{"formula": "Nb2LiNaSe6", "sg": "R3, #146", "xc": "PBE+D2", "remark": "doubtful: it includes the strain energy of another functional's geometry", "formation energy from the elements [eV atom⁻¹]": -0.73}
{"formula": "titanium dioxide (TiO2)", "sg": "P3121, #152", "case": "+1% [0001] uniaxial strain, lateral dimensions fixed", "xc": "rSCAN", "remark": "doubtful", "hole effective mass (harmonic mean over directions) [m₀]": 1.721, "expt.": "unstrained TiO2 (anatase, I41/amd): hole mass = 0.8 m_e"}
{"formula": "Se5Te", "sg": "C2, #5", "xc": "PBE+D3(BJ)", "formation energy from the elements [eV atom⁻¹]": -0.01}
{"formula": "strontium zirconium selenide (SrZrSe3)", "sg": "P63/mmc, #194", "case": "at 1 GPa", "xc": "r2SCAN meta-GGA", "atomic volume [A^3/atom]": 27.3}
{"formula": "Al6AuCo", "sg": "P-6m2, #187", "xc": "PET-OMat-S (machine-learned potential)", "remark": "without LO-TO splitting", "highest phonon wavenumber at q = 0 (without LO–TO splitting) [cm^-1]": 387}
{"formula": "2H-CuAlO2", "sg": "P63/mmc", "case": "-1.2% biaxial strain in the (0001) plane", "xc": "DFT (PBEsol)", "softest optical mode frequency at q = 0 (negative if unstable) [cm^-1]": 74.49, "orientationally averaged electronic relative permittivity ε_r,∞": 5.737, "expt.": "unstrained CuAlO2 (R-3m): electronic permittivity = 5.1 (single crystal, in the basal plane, fit to refractive-index dispersion from interference fringes)"}
{"formula": "wolframite-type ScTaO4", "sg": "P2/c", "case": "-1.5% uniaxial strain along [001]", "xc": "r2SCAN meta-GGA", "unit-cell parameter a [Å]": 4.849, "b lattice parameter [Å]": 5.717, "unit-cell parameter c [Å]": 5.048, "D_calc [g/cm3]": 6.882, "average nearest-neighbor distance [Å]": 1.953, "shortest O–neighbor distance in the first coordination shell [Å]": 1.894}
{"formula": "β-Y2Si2O7", "sg": "C2/m", "case": "+1% uniaxial strain along [001]", "xc": "r2SCAN meta-GGA", "d_max from O to its first coordination shell [Å]": 1.636, "mean transverse strain ε_trans [%]": -0.331}